formula, symmetry, system, method, remark, result, observed
monoclinic OF7P, Pm, -, PBE0, -, magnetic moment 0.00 μB/atom, -
tetragonal In2BrCl2, P4/mmm, (110)-oriented surface, r²SCAN+rVV10, perhaps lowered by a distortion, surface energy 0.08 J/m2, -
Rb3C6F2, R-3m, -, r2SCAN, -, shear modulus 37 GPa; Young's modulus 94 GPa, -
cubic In6MgAs4Se4, F-43m, -, TASK, -, theoretical excess of the least direct gap over the band gap in TASK 0.00 eV, -
Cu2MgNb2O8, C2/m, -, r²SCAN+U, -, formation energy -2.26 eV/atom, -
Hf3Te2Se4, P31m, -, HSE06, -, theoretical least direct gap 1.70 eV, -
rhombohedral NbFeCd2O6, R3, -, r²SCAN+U, -, shear modulus 72 GPa; Young's modulus 187 GPa, -
rhombohedral GaInAsTe, R3m, -, r2SCAN, -, volume 24.0 Å³/atom, -
Ba2SrC6F5, P3m1, -, "r²SCAN, for the best-conducting or the mean polarisation", -, energy of the lowest plasmon for the best-conducting or the mean polarisation 2.15 eV, -
Ti2NbC3, P-3m1, -, r2SCAN, -, density 5.91 g/cm³; energy above competing phases 10 meV/atom; cohesive energy 7.33 eV/atom; states at Fermi level 0.26 per eV per atom, -
cubic TiSr2GeO6, Fm-3m, -, PBE0, -, static dielectric constant 37.6, -
β-As2Te3, R-3m, -, HSE06+D3, without LO-TO splitting, highest zone-center phonon 226 cm-1, "highest zone-centre phonon = 198.3 cm⁻¹ (powder, 295 K, Raman scattering)"
cubic Ni2K2O3, I2_13, -, r²SCAN+U, -, shear modulus 6 GPa; Young's modulus 16 GPa, -
rhombohedral AlPdO2, R-3m, -, "r²SCAN, for the best-conducting or the mean polarisation", -, photon energy at which transitions between bands give an ε2 of 1 for the best-conducting or the mean polarisation 0.54 eV, -
YTcB2, Pnma, -, HSE06, -, theoretical band gap 0.00 eV, -
trigonal GaBe2Ta3C, P3m1, -, "r²SCAN, intrinsic part, bands filled at 300 K", -, spin Hall conductivity in r2SCAN with the spin along its own flow 442 ħ/e S/cm; spin Hall conductivity in r2SCAN -632 ħ/e S/cm, -
tetragonal RhSr2, I4/m, -, r2SCAN, -, bulk modulus 29 GPa, -
cubic Ga6Sr4O12Te, I-43m, -, HSE06, -, theoretical least direct gap 3.15 eV; theoretical band gap with spin-orbit coupling 2.96 eV, -
CsAlTiO4, Pna21, -, r²SCAN+rVV10, -, volume 17.9 Å³/atom, -
ZrRuTe, F-43m, "gap: own, wavelength: 365, period: 100, width: 30, height: 150", "Meep, on r²SCAN", -, wire-grid extinction ratio at 365 nm 51.5 dB; wire-grid transmittance at 365 nm 59 %, -
NiNbVO6, C2/m, -, "r²SCAN, with HSE06's ε∞", -, static dielectric constant 25.2, -
rhombohedral Bi2Po3, R-3m, -, r²SCAN+rVV10, -, bulk modulus 35 GPa, -
LiAlSiTe4, P222, temperature: 300, "Boltzmann equation in PET-MAD, on a structure that the potential relaxed and DFT didn't", -, "mean lattice thermal conductivity at 300 K by the Boltzmann equation in a learned potential 5.92 W/(m K); lattice thermal conductivity in its best direction at 300 K by the Boltzmann equation in a learned potential 8.35 W/(m K); lattice thermal conductivity in its worst direction at 300 K by the Boltzmann equation in a learned potential 1.52 W/(m K); ratio of the best direction's lattice thermal conductivity to the worst's at 300 K by the Boltzmann equation in a learned potential 5.50; mean lattice thermal conductivity with one isotope of each element at 300 K by the Boltzmann equation in a learned potential 6.16 W/(m K); mean width of the phonons, as a share of their frequency, at 300 K by the Boltzmann equation in a learned potential 0.80 %", -
In4SnTe4, I-4, "temperature: 600, bands: hse06, carriers: electrons, doping: 19", "AMSET without the carriers' screening of phonons (r²SCAN's bands fitted to HSE06's, with spin-orbit coupling)", -, share of polar phonons in the pure crystal's scattering of electrons at 600 K 95 %; rate at which polar phonons scatter electrons in the pure crystal at 600 K 35.5 per ps; conductivity with 10¹⁹ electrons per cm³ at 600 K by AMSET 383 S/cm; Seebeck coefficient with 10¹⁹ electrons per cm³ at 600 K by AMSET -125 μV/K, -